Computed values

compound  space group  case  theory  remark  result  measured
MoMnP2  P-3m1  -  SCAN  -  electronic DOS in a window of about ±0.2 eV centered on the Fermi energy 0.444 states/eV per atom; mean Fermi speed 4.295 10⁵ m/s; near-E_F spin polarization -1.62 %; largest atomic spin magnetic moment 2.339 Bohr magnetons  -
CdSnHg2Te4  Pmmm  -  DFT (r2SCAN)  -  electronic DOS in a window of about ±0.2 eV centered on the Fermi energy 0.309 states/eV per atom  -
trigonal B2NSb  P-3m1  -  DFT (LDA)  -  electronic DOS in a window of about ±0.2 eV centered on the Fermi energy 0.296 states/eV per atom  -
trigonal TaSi3C4  P3m1  uniaxial strain ∥ [0001]: +1.6%, transverse dimensions constant  GFN1-xTB (tight binding)  -  electronic DOS in a window of about ±0.2 eV centered on the Fermi energy 0.463 states/eV per atom; strain energy 3.392 meV atom⁻¹; uniaxial stress (tension positive) 5.538 GPa  -
As  Cmce  +3% uniaxial strain along [001]  PBE+D3(BJ)  -  electronic DOS in a window of about ±0.2 eV centered on the Fermi energy 0.063 states/eV per atom; strain energy 1.380 meV atom⁻¹; uniaxial stress (tension positive) 0.685 GPa  -
orthorhombic CoAg2Cu  Ama2  uniaxial strain ε = -1% along [010]  DFT (PBEsol)  -  electronic DOS in a window of about ±0.2 eV centered on the Fermi energy 0.728 states/eV per atom; near-E_F spin polarization -57.70 %; largest atomic spin magnetic moment 1.534 Bohr magnetons; strain energy 0.422 meV atom⁻¹; uniaxial stress (tension positive) -0.952 GPa  -
orthorhombic PdNiGe2  Pmn21  -3.6% isotropic strain within the (001) plane  PW91  -  electronic DOS in a window of about ±0.2 eV centered on the Fermi energy 0.342 states/eV per atom  -
orthorhombic MnFe2  Cmme  +2.4% isotropic strain within the (100) plane  DFT (PBEsol)  -  electronic DOS in a window of about ±0.2 eV centered on the Fermi energy 1.250 states/eV per atom; near-E_F spin polarization 47.59 %; largest atomic spin magnetic moment 2.212 Bohr magnetons; strain energy 10.37 meV atom⁻¹; average in-plane stress (tensile positive) 6.661 GPa  -
tetragonal Pb2FeNbO6  P4/mmm  -  DFT (r2SCAN)  not the ground state  electronic DOS in a window of about ±0.2 eV centered on the Fermi energy 0.103 states/eV per atom; near-E_F spin polarization -57.55 %; largest atomic spin magnetic moment 4.071 Bohr magnetons  PbFe0.5Nb0.5O3 (alloy, rhombohedral perovskite, R3): ordered moment = 2.55 μB (polycrystal, for Fe, 4.2 K, neutron diffraction)
tetragonal ScCu2  I4/mmm  -  DFT (PBEsol)  -  electronic DOS in a window of about ±0.2 eV centered on the Fermi energy 0.389 states/eV per atom; mean Fermi speed 5.001 10⁵ m/s; T_m 1096 K  melting point = 1263 K
tetragonal MnFe4  I4/mmm  +2% isotropic strain within the (001) plane  LDA (VWN)  -  electronic DOS in a window of about ±0.2 eV centered on the Fermi energy 2.039 states/eV per atom; largest atomic spin magnetic moment 0.000 Bohr magnetons  -
orthorhombic Ni2AlAs  Pmc21  +3% biaxial strain in (100), no Poisson relaxation  DFT (PBE)  -  electronic DOS in a window of about ±0.2 eV centered on the Fermi energy 0.391 states/eV per atom  -
GeSb2Se2Te2  R-3m  +3% biaxial strain in the (0001) plane, other dimensions held  DFT (LDA)  -  electronic DOS in a window of about ±0.2 eV centered on the Fermi energy 0.100 states/eV per atom; strain energy 17.47 meV atom⁻¹; average in-plane stress (tensile positive) 3.403 GPa  -
trigonal RuWCN  P3m1  -  DFT (r2SCAN)  -  electronic DOS in a window of about ±0.2 eV centered on the Fermi energy 0.451 states/eV per atom  -
tetragonal Zr2CN  P4/mmm  uniaxial strain ε = -3% along [001]  DFT (LDA)  -  electronic DOS in a window of about ±0.2 eV centered on the Fermi energy 0.243 states/eV per atom; mean Fermi speed 8.116 10⁵ m/s; strain energy 20.02 meV atom⁻¹; uniaxial stress (tension positive) -18.62 GPa  -
SiC  P-6m2  -  GFN1-xTB (tight binding)  -  electronic DOS in a window of about ±0.2 eV centered on the Fermi energy 0.402 states/eV per atom; mean Fermi speed 5.712 10⁵ m/s; energy per atom referenced to the R3m structure 1362 meV atom⁻¹  -
monoclinic RuPtNi2Ge4  Pm  -  PW91  -  electronic DOS in a window of about ±0.2 eV centered on the Fermi energy 0.311 states/eV per atom  -
RuNi3GeSi3  Pm  -  DFT (PBE)  -  electronic DOS in a window of about ±0.2 eV centered on the Fermi energy 0.239 states/eV per atom  -
monoclinic PdCu4Al4Sn  Cm  -  DFT (PBEsol)  doubtful: the k-mesh, or the interpolation on it, may be too coarse  electronic DOS in a window of about ±0.2 eV centered on the Fermi energy 0.235 states/eV per atom  -
CdI2-type IrTe2  -  +1.5% biaxial strain in (11-20), no Poisson relaxation  DFT (r2SCAN)  -  electronic DOS in a window of about ±0.2 eV centered on the Fermi energy 0.566 states/eV per atom; mean Fermi speed 5.576 10⁵ m/s  -
TiCoIrAl  P4mm  -  DFT (PBE)  -  electronic DOS in a window of about ±0.2 eV centered on the Fermi energy 0.595 states/eV per atom; mean Fermi speed 2.611 10⁵ m/s; near-E_F spin polarization 40.72 %; largest atomic spin magnetic moment 0.912 Bohr magnetons; polarization-averaged intraband plasma energy 3.128 eV; in-plane Drude plasma frequency 2.952 eV  -
orthorhombic InSbS4  Cmmm  pressurized to 8 GPa  PBE+D3(BJ)  doubtful  electronic DOS in a window of about ±0.2 eV centered on the Fermi energy 0.166 states/eV per atom  -
hexagonal Na4CaCS  P-6m2  +4.5% shear, axes [11-20] and [0001]  WC  doubtful  electronic DOS in a window of about ±0.2 eV centered on the Fermi energy 0.123 states/eV per atom  -
hexagonal TiNbAlC  P-6m2  -1% isotropic strain within the (0001) plane  optB88-vdW  -  electronic DOS in a window of about ±0.2 eV centered on the Fermi energy 0.340 states/eV per atom; strain energy 3.083 meV atom⁻¹; average in-plane stress (tensile positive) -3.512 GPa  -